formula, space group, case, theory, mean atomic volume [Å³ per atom], experimental value
monoclinic AlPt2Si2, C2/m, -, MACE-MPA-0 (machine-learned potential), 16.2, -
monoclinic Sb2Ti4O11, C2/m, -, r2SCAN meta-GGA, 12.1, -
hexagonal KAgF2, P63/mmc, -3% equibiaxial strain in (11-20), r2SCAN meta-GGA, 16.1, -
trigonal PbGe2SeTe2, P3m1, -, vdW-DF2, 33.9, -
orthorhombic TiWPtAl3, Amm2, -, r2SCAN+SOC, 15.0, -
ZnS, P3m1, -, PET-OMAD-S+D3(BJ) (machine-learned potential), 18.7, "ZnS (8-layer polytype, P63mc): volume 19.71 Å³/atom (diffraction)"
trigonal SrMg2Sb2, P-3m1, -, vdW-DF2, 32.4, volume 29.96 Å³/atom (diffraction)
rhombohedral Hg4Zn3Se2Te5, R3m, +1.6% equibiaxial strain in (11-20), PET-OMAD-S (machine-learned potential), 30.6, -
monoclinic Cu2CdSiTeS3, Cm, -, DFT (PBEsol), 20.6, -
tetragonal Sc3Ni2Ga, P4/mmm, -, DFT (PBEsol), 16.2, -
K2YO6Br, Fm-3m, -, SCAN+rVV10, 12.9, -
cubic AlIn3N4, P-43m, -, DFT (PBEsol), 14.1, -
monoclinic AlInGaBAs4, Pm, 1.5 GPa, DFT (PBEsol), 21.1, -
Zr2BiSb, R3m, -1.5% uniaxial strain along [0001], HISS, 25.2, -
Hf2MoIn, P4/mmm, at 4 GPa, PET-OMat-S (machine-learned potential), 19.6, -
trigonal Y2N, P-3m1, -, r2SCAN+rVV10, 21.1, -
RuRhNiAl3, P4mm, -, SevenNet-l3i5 (machine-learned potential), 13.2, -
cubic Cu3AsSe4, P-43m, 0.5 GPa, r2SCAN meta-GGA, 21.3, -
cubic Mg6GeO8, Fm-3m, 3 GPa, r2SCAN meta-GGA, 9.6, -
tetragonal Ca2Sn2AsP, P4mm, -, r2SCAN meta-GGA, 26.4, -
tetragonal Hg2SnGeP4, I-4, -, HSE06 hybrid DFT, 23.8, -
monoclinic Ta4NiIr7, C2/m, -2% equibiaxial strain in (001), r2SCAN meta-GGA, 14.7, -
cubic TiTaNbAl, F-43m, -, DFT-LDA, 16.3, -
orthorhombic Ba2MgSi, Amm2, -, DFT (PBEsol), 35.5, -